Simulation summary

crystal & symmetry & method & volume [Å³/atom] & expt. \\
\hline
TiCoB (titanium cobalt boride) & P-62m, no. 189 & DFT-r2SCAN & 10.1 & - \\
Li$_2$LuYO$_4$ (lithium lutetium yttrium oxide) & P2$_1$/m, no. 11 & DFT-HSE06 & 12.0 & - \\
KYbF$_3$ (potassium ytterbium fluoride) & Pnma, no. 62 & DFT-PBE & 18.3 & - \\
Cu2Fe4S7 & C2 & DFT-r2SCAN & 19.2 & - \\
LiCoNbO4 & P4122 & r²SCAN+U & 11.3 & - \\
intermetallic Ca$_2$AuBi & Cmcm, no. 63 & DFT-PBE & 28.2 & - \\
WMoF$_6$ (tungsten molybdenum fluoride) & P2/c, no. 13 & DFT-r2SCAN & 14.2 & - \\
Cs$_2$NaGdF$_6$ (cesium sodium gadolinium fluoride) & Fm-3m, no. 225 & DFT-PBE & 19.9 & - \\
LaRh$_3$ZnSi (lanthanum rhodium zinc silicide) & P-6m2, no. 187 & DFT-PBEsol & 16.6 & - \\
SrMgTiO$_4$ (strontium magnesium titanium oxide) & P4/nbm, no. 125 & DFT-r2SCAN & 15.7 & - \\
Al1 Cu1 Ge1 Se4 & I-4, no. 82 & DFT-HSE06 & 24.1 & - \\
LiCrTe2 & P-3m1 & DFT-PBE & 23.3 & - \\
Cs2KYCl6 & Fm-3m & DFT-r2SCAN & 35.0 & - \\
K2TiS3 & Amm2 & DFT-r2SCAN & 27.0 & - \\
Mn$_4$O$_7$ (manganese oxide) & P-1, no. 2 & r²SCAN+U & 10.1 & - \\
vacancy-ordered double perovskite Rb$_2$SnCl$_6$ & - & DFT-PBE & 31.7 & volume = 28.94 Å³/atom (diffraction) \\
ZnP2 & Pna21 & HSEsol & 19.4 & ZnP2 (P41212): volume = 19.99 Å³/atom (diffraction) \\
LiCo5O8 & F-43m & r²SCAN+U & 9.2 & - \\
La2Se2S & Pnma & DFT-HSE06 & 27.0 & - \\
BaMn3O4 & Cm & r²SCAN+U & 14.3 & - \\
intermetallic Sr$_4$LaRh$_{12}$ & I-4m2, no. 119 & DFT-r2SCAN & 19.5 & - \\
Ba$_2$AlRuO$_6$ (barium aluminum ruthenium oxide) & P4/mmm, no. 123 & DFT-r2SCAN & 12.3 & - \\
intermetallic CaMn$_2$Ga$_2$ & C2/m, no. 12 & DFT-r2SCAN & 19.2 & - \\
N3 P1 Si1 & Cc, no. 9 & r²SCAN+rVV10 & 11.1 & - \\
intermetallic Ba$_2$AuTl & Cmcm, no. 63 & DFT-r2SCAN & 35.1 & - \\
Tl2PbHfS4 & P2/m & r²SCAN+rVV10 & 25.3 & Tl2PbHfS4 (C2/c): volume = 25.19 Å³/atom (296 K, diffraction) \\
Ba2BiF & I4/mmm & DFT-r2SCAN & 34.1 & - \\
Cs$_2$TlSrBr$_5$ (cesium thallium strontium bromide) & P-1, no. 2 & DFT-r2SCAN & 47.6 & - \\
Ba3 In2 O5 Te1 & P4/mmm, no. 123 & DFT-HSE06 & 19.7 & - \\
Ba2 I1 N1 & R-3m, no. 166 & r²SCAN+rVV10 & 31.3 & - \\
LuVB4 & P6/mmm & DFT-r2SCAN & 9.2 & - \\
CsLu$_5$Se$_8$ (cesium lutetium selenide) & C2/m, no. 12 & r²SCAN+rVV10 & 28.2 & - \\